Task: estimate the HISS result for Ga5Sb2AsS3 (space group Pmm2).
Answer: theoretical energy gap 1.2 eV

Q: What does DD-RSH-CAM give for CdZrN2 (space group P3m1) (cell parameters taken from ZnZrN2)?
A: The theoretical energy gap is 3.3 eV.

Task: estimate the LAK result for TaRu4Al3 (space group P4/mmm).
Answer: theoretical energy gap 0.0 eV

Q: What does PBE0 give for MgCd3TeSe3 (space group Cm)?
A: The theoretical energy gap is 2.3 eV.

Q: What does HSE03 give for FeAu2In (space group Pmmm)?
A: The theoretical energy gap is 0.0 eV.

Task: estimate the HSE06+D3(BJ) result for GaGeS3 (space group P-31m).
Answer: theoretical energy gap 2.0 eV

Task: estimate the GFN1-xTB (tight binding) result for NbMoSe4 (space group P-3m1) (remark: doubtful: it relaxed to a cell whose proportions differ from the given one's by over 8%).
Answer: theoretical energy gap 0.0 eV

Q: What does HSEsol give for La2MnZnAs2S2 (space group P-4m2) (under biaxial strain of +1% in the (100) plane)?
A: The theoretical energy gap is 0.8 eV.

Task: estimate the r2SCAN0 result for GeBrF3 (space group Cmc21) (under an applied pressure of 3 GPa).
Answer: theoretical energy gap 6.2 eV

Q: What does HSE06 give for NiRu (space group Pm-3m) (on the lattice of NiCu)?
A: The theoretical energy gap is 0.0 eV.

Q: What does PBEsol give for Zr3Ru3GeSi2 (space group P-62m)?
A: The theoretical energy gap is 0.0 eV.

Task: estimate the PBEsol0 result for MgLa2SiO6 (space group R-3).
Answer: theoretical energy gap 6.3 eV

Task: estimate the HSE06 result for MgTiO3 (space group R32) (R32 site ordering, fraction of unlike pairs = 12%).
Answer: theoretical energy gap 2.3 eV
In the lab, MgTiO3 (R-3) shows a band gap of 3.7 eV (298 K).

Q: What does MS-B86bl give for Y2AsP (space group P4/mmm)?
A: The theoretical energy gap is 0.0 eV.

Task: estimate the BLYP result for BaCaPb (space group Pnma).
Answer: theoretical energy gap 0.3 eV

Task: estimate the PBEsol result for Cu6SiGe (space group Pmm2) (-3% strain applied along the [100] axis).
Answer: theoretical energy gap 0.0 eV

Q: What does r²SCAN give for BeCdPb2As4 (space group I-4) (-2.4% strain applied along the [110] axis)?
A: The theoretical energy gap is 0.0 eV.

Task: estimate the HSE06 result for ScIrAl (space group P-62m).
Answer: theoretical energy gap 0.0 eV

Q: What does WC give for CaMnO2 (space group P4/mmm) (+−+− spin arrangement)?
A: The theoretical energy gap is 0.0 eV.

Q: What does PBEsol+D3(BJ) give for C5H6N2O4 (space group P-1)?
A: The theoretical energy gap is 3.1 eV.

Q: What does r2SCAN+rVV10 give for 3R-AgInO2 (under +3.6% shear between [11-20] and [0001])?
A: The theoretical energy gap is 0.7 eV.
Measurements on unstrained AgInO2 (3-layer polytype, R-3m) find a band gap of 2.05 eV (powder, diffuse reflectance).

Q: What does B3PW91 give for Ca2Si3O8 (space group C2/m)?
A: The theoretical energy gap is 6.6 eV.

Task: estimate the LDA result for TiMoReS6 (space group P3m1).
Answer: theoretical energy gap 0.0 eV

Task: estimate the LDA result for Al5As4Sb (space group I-4) ([001] axis strained by +2.25%, remaining dimensions unchanged).
Answer: theoretical energy gap 1.2 eV

Task: estimate the r²SCAN result for RbLiPbF6 (space group P312).
Answer: theoretical energy gap 4.3 eV

Task: estimate the HSE06 result for BaSnO2 (space group Pmmn).
Answer: theoretical energy gap 2.1 eV

Q: What does r2SCAN+D3(BJ) give for C8H9NOS (space group P-1) (under an applied pressure of 4.5 GPa)?
A: The theoretical energy gap is 3.5 eV.

Task: estimate the HSE06 result for chalcopyrite ZnGeAs2 (under biaxial strain of +3% in the (100) plane).
Answer: theoretical energy gap 0.6 eV
Experimentally, unstrained ZnGeAs2 (I-42d) has a band gap of 1.15 eV.

Q: What does HSE06+D3(BJ) give for PAt3 (space group R-3) ((0001) in-plane biaxial strain of +1.5%, no out-of-plane cell relaxation)?
A: The theoretical energy gap is 2.2 eV.

Q: What does revTPSS give for Ga5NP4 (space group Imm2) (cell parameters taken from Ga5NAs4) (remark: doubtful: the gap is so narrow that the bands may be crossed or inverted)?
A: The theoretical energy gap is 0.1 eV.

Task: estimate the r²SCAN result for Pt2CoNiAl6 (space group Pm) (under biaxial strain of +4.5% in the (001) plane).
Answer: theoretical energy gap 0.0 eV

Q: What does LDA give for A15 Ta3Sn (+3% strain applied along the [111] axis)?
A: The theoretical energy gap is 0.0 eV.
Experiment gives unstrained Ta3Sn (A15, Pm-3n) a band gap of 0 eV (a metal, no gap).